First-principles data

[r2SCAN+rVV10] rhombohedral CaCrN2 [R-3m] (remark: the magnetic order is undecided): net magnetization = 0.5 Bohr magnetons per atom
[r2SCAN] rhombohedral Hg10Te9 [R3m]: net magnetization = 0.0 Bohr magnetons per atom
[r2SCAN] hexagonal LiTe [P63/mmc]: cell volume per atom = 26 Å³/atom
[r2SCAN] Cu3Au-type MnPd3 (remark: the magnetic order is undecided): largest atom-resolved magnetic moment = 4.18 μ_B, magnetic polarization J = 0.00 T, magnitude of the spin polarisation P at the Fermi energy = 0.0 %, ferromagnetic stabilization energy relative to the lowest competing magnetic order = -4 meV per magnetic atom [experiment: MnPd3 (long-period Cu3Au-type superlattice, I4/mmm): ordered moment 4.1 μB (powder, for Mn, neutron diffraction)]
[r2SCAN+rVV10] monoclinic KAg2BS3 [C2/c]: crystallographic density Dx = 4.15 g/cm^3, ΔE vs. competing phases = 73 meV per atom, cohesive energy (E_coh) = 3.81 eV atom⁻¹
[PBE] hexagonal TmPtIn [P-62m]: heat of formation = -1.0 eV atom⁻¹
[r2SCAN] cubic ZrMnNi4 [F-43m]: largest atom-resolved magnetic moment = 3.98 μ_B, magnetic polarization J = 0.78 T, magnitude of the spin polarisation P at the Fermi energy = 44 %, ferromagnetic stabilization energy relative to the lowest competing magnetic order = 80 meV per magnetic atom
[r2SCAN+rVV10] tetragonal Na4MoFe2As4 [P-42m]: cell volume per atom = 21 Å³/atom
[PBE] Al2W3O12 [R32]: net magnetization = 0.0 Bohr magnetons per atom
[r2SCAN] Cs3SbS4 [Cmc21]: cell volume per atom = 38 Å³/atom [experiment: Cs3SbS4 (Pnma): volume 36.21 Å³/atom (298 K, diffraction)]
[r2SCAN+U] Ag2MnV2O8 [P1]: crystallographic density Dx = 4.83 g/cm^3, ΔE vs. competing phases = 27 meV per atom
[r2SCAN+rVV10] Pb2GaNbO6 [Cm]: net magnetization = 0.0 Bohr magnetons per atom